Simulation summary

Task: estimate the PBEsol result for CrPt2Pd (space group P4/mmm).
Answer: c12 202.0 GPa, c13 187.6 GPa, c33 337.2 GPa, c44 127.0 GPa, maximum local spin moment 2.699 μB and Poisson's ratio (Voigt–Reuss–Hill average) 0.311

When Co0.75Mn0.25 (alloy, Fm-3m) is measured, the ordered moment is 0.6 μB (for Co, average moment).
Q: What does PBEsol give for MnCo3 (space group R-3m) (remark: doubtful)?
A: The c12 is 148.5 GPa, the c13 is 76.48 GPa, the c33 is 472.6 GPa, the c44 is 121.6 GPa, the maximum local spin moment is 1.482 μB and the Poisson's ratio (Voigt–Reuss–Hill average) is 0.247.